We ran GGA-PBE on ordered Sc0.75In0.25N in C2/m, no. 12 (biaxially strained by +0.75% in the (001) plane) and found that its maximum distance from N to its first-shell neighbors is 2.357 Å and its out-of-plane strain normal to (001) is -0.487 %.
When strontium lanthanum aluminate (SrLaAlO4) in I4mm, no. 107 is calculated with GGA-PBEsol (remark: without LO-TO splitting), the top zone-centre optical mode is 668 cm^-1.
When LaZrAl8 in C2/m, no. 12 is calculated with r²SCAN, the volume is 19.6 A^3/atom.
When Co2InSb in P21, no. 4 is calculated with GGA-PBE, the magnetic moment is 0.37 μ_B/atom.
When a two-dimensional (2D) nanosheet of ordered PtS0.5Te0.5 is calculated with DFT-LDA (remark: without LO-TO splitting), the top zone-centre optical mode is 280 cm^-1.
We ran PBE+rVV10L on a two-dimensional (2D) nanosheet of iron thiogallate (FeGa2S4) (biaxially strained in plane by +2.25%) and found that its calculated band gap is 0.00 eV.
We ran GGA-PBEsol on gallium phosphate (GaPO4) in I-4, no. 82 (in the AlPO4 lattice) and found that its ε(0) is 4.6. Experiment gives unstrained GaPO4 (α, P3121) a static permittivity of 6.1 (single crystal, along a, 298 K).
We ran GGA-PBE on Na4B2O5 in C2/c (+1% biaxial strain in the (100) plane) and found that its unit-cell parameter a is 10.62 Å, its lattice parameter b is 8.149 Å, its lattice constant c is 6.474 Å, its mass density is 2.444 g/cm³, its average nearest-neighbor distance is 1.739 Å and its minimum first-shell distance around O is 1.371 Å. When Na4B2O5 (C2/c) is measured, a = 10.618, b = 8.015, c = 6.287 Å (on the paper's own axes).